HfSn3S5Se3 (R3m, rhombohedral)
functional: HSE06
computed band-gap energy: 1.13 eV

TiRhCuSn (F-43m, cubic)
functional: TPSSh
computed band-gap energy: 0.39 eV

hexagonal diamond Si, uniaxial strain ε = -1% along [0001]
functional: HSE06
computed band-gap energy: 0.94 eV
expt.: unstrained Si (4-layer polytype, P63/mmc): band gap 1.2 eV (optical transmission)

In3Al4P7 (R3m, rhombohedral), [1-100] axis strained by +3.6%, remaining dimensions unchanged
functional: HISS
computed band-gap energy: 2.21 eV

SrPt3Ga2 (P6/mmm)
functional: HSEsol+SOC
computed band-gap energy: 0.00 eV

rock salt ZnO, [001] axis strained by +1.5%, remaining dimensions unchanged
functional: r2SCAN
remark: doubtful: two programs disagree under PBEsol
computed band-gap energy: 1.39 eV
expt.: unstrained ZnO (P63mc): band gap 3.37 eV (powder, 10 K, photoluminescence)

Sn2GeSi (P-4m2), -1.5% biaxial strain in the (001) plane, other dimensions held
functional: evGW@r²SCAN
computed band-gap energy: 0.58 eV

face-centered tetragonal In, uniaxial strain ε = +2% along [001]
functional: HISS
computed band-gap energy: 0.00 eV
expt.: unstrained In (I4/mmm): band gap 0 eV (a metal, no gap)